Simulation summary

| compound | space group | case | functional | remark | result | experiment |
|---|---|---|---|---|---|---|
| Zn$_{3}$PbSe$_{2}$Te$_{2}$ | Pm | - | DFT-HSE06 | - | min. optical phonon freq. at Γ (imag. as negative) 32.56 cm-1 | - |
| Zn$_{4}$Mg$_{3}$Te$_{7}$ | R3m | - | DFT-r2SCAN | - | formation enthalpy -0.76 eV/atom | - |
| alpha-germanium selenide | Pnma | under biaxial strain of -0.5% in the (001) plane | DD-r2SCANH | - | computed bandgap 1.42 eV | unstrained GeSe (Pnma): band gap = 1.13 eV (single crystal, room-temperature absorption) |
| NbMn4Cd | F-43m | on the lattice of NbMn4In | DFT-r2SCAN | without LO-TO splitting | highest optical phonon frequency at Γ 391 cm-1 | - |